Computed values

* α-PbO2-type germanium oxide (space group Pbcn): r2SCAN+D3(BJ) (remark: without LO-TO splitting) ω_max(Γ) 829 cm^-1; vs expt.: GeO2 (rutile, P42/mnm): highest zone-centre phonon 870 cm⁻¹ (B2g Raman)
* radium barium strontium selenide (RaBaSrSe3) (space group C2/m): DFT-PBEsol (remark: doubtful: it relaxed to a cell whose proportions differ from the given one's by over 8%) hole conductivity effective mass (directional harmonic mean) 0.439 m0, Hill shear modulus 23.20 GPa, Young's modulus (Voigt–Reuss–Hill average) 58.38 GPa, frequency of the highest optical mode at Γ in the computed cell 163.1 cm^-1, enthalpy of mixing ΔH_mix from the P-3m1 end members RaSr2Se3 and RaBa2Se3 9.783 meV/atom, Voigt-Reuss-Hill Poisson ratio ν_VRH 0.258
* Ag2HgGeTe4 (space group I-4), (001) biaxial strain, ε = +0.75%: DFT-r2SCAN (remark: without LO-TO splitting) ω_max(Γ) 207 cm^-1
* InGa2AlO6 (space group R-3): PET-OMat-S+D3(BJ) (machine-learned potential) bulk modulus K 172 GPa
* Ta-Mo-Ir compound TaMoIr2 (space group Cmmm): DFT-PBEsol E_f -0.45 eV/atom
* MgRhZnGa (space group F-43m): DFT-PBEsol ρ0λ averaged over transport directions 8.767 10⁻¹⁶ Ω m²
* lithium aluminum iridium oxide (Li2AlIrO4) (space group P2/m), (100) biaxial strain, ε = -2%: DFT-r2SCAN (remark: without LO-TO splitting) ω_max(Γ) 647 cm^-1
* HfTaAsP (space group P-6m2): DFT (LDA) density of states within about 0.2 eV of the Fermi energy 0.425 states/eV per atom
* strontium silver phosphide (SrAgP) (space group P-6m2): DFT-r2SCAN density of states within about 0.2 eV of the Fermi energy 0.123 states/eV per atom
* CoIrSi4 (space group R-3m): DFT-PBEsol ρ(300 K) 25.0 μΩ-cm
* Mn-Al-In compound MnAlIn (space group Imma): DFT-r2SCAN (remark: not the ground state) volumetric mass density 5.521 g/cm3, nearest-neighbor distance averaged over all atoms 2.689 Å, a 5.667 Å, b 6.482 Å, c-axis length 6.443 Å, avg. distance from Al to its 10 NNs 2.935 Å
* Ti-Ir-Ag compound Ti4IrAg (space group P4/mmm): DFT-r2SCAN density of states within about 0.2 eV of the Fermi energy 0.494 states/eV per atom, free-carrier plasma energy averaged over all directions 3.317 eV, Drude plasma frequency for light polarized in the basal plane 3.632 eV, c-axis Drude plasma frequency 2.576 eV, ρ0λ averaged over transport directions 17.06 10⁻¹⁶ Ω m², product of resistivity and electron mean free path in the ab plane 14.39 10⁻¹⁶ Ω m²
* CdMgTe2 (space group Pmm2): DFT-r2SCAN (remark: without LO-TO splitting) ω_max(Γ) 280 cm^-1
* scandium tungsten nitride (ScWN3) (space group R3c): DFT-PBEsol E_f -1.03 eV/atom
* Ca-Zr-Ir compound CaZrIr2 (space group P4/mmm): SevenNet-l3i5 (machine-learned potential) wavenumber of the lowest-lying optical phonon at the Brillouin zone centre (negative if imaginary) 75.29 cm^-1
* Ga8AsN7 (space group P3m1): DFT-PBEsol direction-averaged lattice contribution to the thermal conductivity at 300 K 46.84 W/mK, phonon thermal conductivity perpendicular to the c-axis at 300 K 45.98 W/mK, c-axis component of the lattice thermal conductivity tensor at 300 K 48.58 W/mK, κl,avg (300 K, no isotope scattering) 49.92 W/mK
* MgTi2C (space group R3m): DFT-PBEsol ρ(300 K) 23.7 μΩ-cm
* MgCd3SeTe3 (space group Pm): DFT-r2SCAN V/N 33.1 Å^3/atom
* Ba3CaTa2O9 (space group P-3m1), +4.5% shear strain between [1-100] and [11-20]: DFT-r2SCAN (remark: without LO-TO splitting) ω_max(Γ) 832 cm^-1
* Sc-Pd-Cu-Sn compound ScPdCuSn (space group F-43m): BLYP (remark: without LO-TO splitting) ω_max(Γ) 178 cm^-1
* AgPbSeF (space group P4/nmm): DFT-PBEsol (remark: without LO-TO splitting) ω_max(Γ) 247 cm^-1
* Cs2TeCl4Br2 (space group I4/mmm): PET-OMat-S (machine-learned potential) E_f -1.43 eV/atom
* barium zirconium trisulfide (BaZrS3) (space group C2/m): DFT-PBEsol calculated bandgap 0.00 eV; vs expt.: BaZrS3 (distorted perovskite, Pnma): band gap 1.7 eV (powder, photoluminescence and diffuse reflectance)
* TlGeSbBr6 (space group P312): DFT-HSE06 calculated bandgap 2.80 eV